DFT results

[SevenNet-l3i5 (machine-learned potential)] Li2AlGaI8 (C2), +0.75% [001] uniaxial strain: V/N = 44.7 Å^3/atom
[PBEsol] LaYH4 (P4/nmm), 2 + 2 superlattice: V/N = 12.9 Å^3/atom
[r²SCAN] Cu2HgGeTe2SSe (Cm), -1.2% [001] uniaxial strain: V/N = 24.9 Å^3/atom
[HSE06] Cr3Si (trichromium silicide) (Pm-3n), biaxial ε∥ = -1%, (111) plane: V/N = 10.9 Å^3/atom; vs lab value: unstrained Cr3Si (Pm-3n): volume = 11.81 Å³/atom (diffraction)
[PBEsol] GaBP2 (Pmc21): V/N = 15.4 Å^3/atom
[r²SCAN] Ga4AlN2As3 (R3m): V/N = 17.7 Å^3/atom
[SCAN+rVV10] ZrTi2Pt3Si3 (P3m1): V/N = 17.2 Å^3/atom
[rigid-ion Morse (force field)] BaNi2Ge2O7 (I4/mmm) (remark: not the ground state): V/N = 10.7 Å^3/atom
[WC] SrAl2C2 (P-3m1), biaxial ε∥ = +1.6%, (0001) plane: V/N = 14.5 Å^3/atom
[LDA] CuGeNS (P63mc): V/N = 18.7 Å^3/atom
[PBEsol] Li3PSe4 (lithium tetraselenophosphate) (P-43m): V/N = 30.2 Å^3/atom
[mBEEF] MoSi2-type Au2Al (I4/mmm), biaxial ε∥ = +2%, (110) plane: V/N = 16.1 Å^3/atom
[r²SCAN+SOC] CaPtN (P42/mmc), biaxial ε∥ = +4.5%, (110) plane: V/N = 17.5 Å^3/atom
[PBEsol] TaNbGe (Fmmm): V/N = 16.6 Å^3/atom
[PET-OMAD-S (machine-learned potential)] W3Zn2CdIn6 (Fmmm): V/N = 18.0 Å^3/atom
[r²SCAN+SOC] Sr2Ag (Pnnm), at a pressure of 2 GPa: V/N = 39.8 Å^3/atom
[PBEsol] SrMnIrP2 (I-4m2): V/N = 17.2 Å^3/atom
[r²SCAN] ordered Sn0.1Si0.4Ge0.5 (R3m): V/N = 22.7 Å^3/atom
[MS2] CsCl-type strontium monotelluride: V/N = 33.6 Å^3/atom
[r²SCAN] chalcopyrite cadmium tin diarsenide, biaxial ε∥ = -1%, (100) plane: V/N = 28.1 Å^3/atom
[r²SCAN+SOC] SrCaLa2Rh (P4/mmm): V/N = 38.0 Å^3/atom
[PBEsol] B2 CoGa (Pm-3m), biaxial ε∥ = +3%, (111) plane: V/N = 12.0 Å^3/atom; vs lab value: unstrained CoGa (Pm-3m): volume = 11.98 Å³/atom (diffraction)
[r²SCAN] monoclinic NiTi, -2% [100] uniaxial strain: V/N = 13.4 Å^3/atom; vs lab value: unstrained NiTi (P21/m): volume = 13.73 Å³/atom (diffraction)
[PET-OMat-S (machine-learned potential)] Ga2AlAsSb2 (P3m1): V/N = 28.1 Å^3/atom